compound	symmetry	case	functional	remark	highest zone-center phonon frequency [cm-1]	observed
rhombohedral antimony triiodide	R-3	-	PBE+D3(BJ)	without LO-TO splitting	165	highest zone-centre phonon = 177 cm⁻¹ (powder, Au mode, dispersed in Nujol, infrared absorption)
AlBAs2	R3m	ε_[0001] = +3%, uniaxial	r²SCAN	without LO-TO splitting	604	-
ZrSSe	-	sheet, on the lattice of SnSSe	GGA-PBE	without LO-TO splitting	303	-
anatase TiO2	I41/amd	-	GFN1-xTB (tight binding)	without LO-TO splitting	536	highest zone-centre phonon = 639 cm⁻¹ (anatase, powder, Raman)
SnP3 (tin triphosphide)	R-3m	ε_[0001] = +4.5%, uniaxial	GGA-PBE	without LO-TO splitting	401	-
Cd2PI	R3m	biaxially strained by -1% in the (0001) plane	PET-OMat-S+D3(BJ) (machine-learned potential)	without LO-TO splitting	300	-
PbSi5N8	I-4	-	PET-OMat-S (machine-learned potential)	without LO-TO splitting	983	-
Cs2LiInI6	P4/mmm	-	PET-MAD-S 1.6 (machine-learned potential)	without LO-TO splitting	189	-
Ba2AlTaO6 (barium aluminum tantalate)	P4/mmm	-	GGA-PBEsol	without LO-TO splitting	711	-
TiSiC2	P3m1	-0.75% biaxial strain in the (0001) plane	GGA-PBEsol	without LO-TO splitting	727	-
barium zirconium lead oxide Ba2ZrPbO6	P4/mmm	-	MACE-MPA-0 (machine-learned potential)	without LO-TO splitting	677	-
BN (boron nitride)	P-6m2	-	GFN1-xTB (tight binding)	without LO-TO splitting	1255	BN (hexagonal, P63/mmc): highest zone-centre phonon = 1370 cm⁻¹ (Lorentz oscillator parameters from literature infrared data)
2H-tungsten diselenide	-	-3.6% (0001) biaxial strain, out-of-plane dimension fixed	PBE+D3(BJ)	without LO-TO splitting	315	unstrained WSe2 (P63/mmc): highest zone-centre phonon = 310 cm⁻¹ (resonant Raman scattering)
LiInS2 (lithium indium sulfide)	P3m1	-	GGA-PBEsol	without LO-TO splitting	428	LiInS2 (Pna21): highest zone-centre phonon = 400 cm⁻¹ (at room temperature, by infrared reflectivity, on a single crystal)
intermetallic W6Ag	Fmmm	-	EAM (force field)	without LO-TO splitting	232	-
indium aluminum nitride InAlN2	Pmc2_1	+2.4% (001) biaxial strain, out-of-plane dimension fixed	GGA-PBE	without LO-TO splitting	658	-
CdGa2O4 (cadmium gallate)	I-4	-	r²SCAN	without LO-TO splitting	744	-
AlBN2	P3m1	-	PET-MAD-S 1.6 (machine-learned potential)	without LO-TO splitting	1046	-
1T-tantalum(IV) sulfide	-	under 8 GPa pressure	PBE+D3(BJ)	without LO-TO splitting	407	TaS2 (2H, P63/mmc) at ambient pressure: highest zone-centre phonon = 400 cm⁻¹ (Raman spectroscopy)
scandium lutetium aluminum oxide Sc2LuAlO6	R3	-	SevenNet-0 (machine-learned potential)	without LO-TO splitting	633	-
WSSe	P-3m1	+0.75% uniaxial strain along [11-20]	GFN1-xTB (tight binding)	without LO-TO splitting	424	WSSe (Janus 2H-type monolayer, P3m1): highest zone-centre phonon = 420 cm⁻¹ (monolayer, 298 K, Raman)
fluorite-type PtAl2	Fm-3m	-	GGA-PBE	without LO-TO splitting	287	-
B4AlNSb4	R3m	-	SevenNet-0 (machine-learned potential)	without LO-TO splitting	953	-
FeB2 (iron diboride)	Pnma	biaxially strained by +2% in the (010) plane	PET-OMat-S+D3(BJ) (machine-learned potential)	without LO-TO splitting	952	-
HgZnS2	P3m1	-	PBE+D3(BJ)	without LO-TO splitting	325	-
Al2PSb	R3m	+2% biaxial strain in the (0001) plane, other dimensions held	PET-OMat-S (machine-learned potential)	without LO-TO splitting	395	-
HfZrTi2O8	Cm	-3% uniaxial strain along [010]	r²SCAN	without LO-TO splitting	866	-
lutetium silver sulfide LuAgS2	I4_1/amd	biaxially strained by -0.8% in the (100) plane	PET-OMat-S (machine-learned potential)	without LO-TO splitting	300	-
GaSc6AlN8	Pmm2	-	MACE-MPA-0 (machine-learned potential)	without LO-TO splitting	644	-
CaMg7Sn4	P-43m	-	PET-OMAD-S+D3(BJ) (machine-learned potential)	without LO-TO splitting	264	-
NaBiS2 (sodium bismuth sulfide)	R-3m	biaxially strained by -0.5% in the (0001) plane	GGA-PBE	without LO-TO splitting	249	-
indium scandium nitride InSc2N3	Immm	-	GGA-PBEsol	without LO-TO splitting	547	-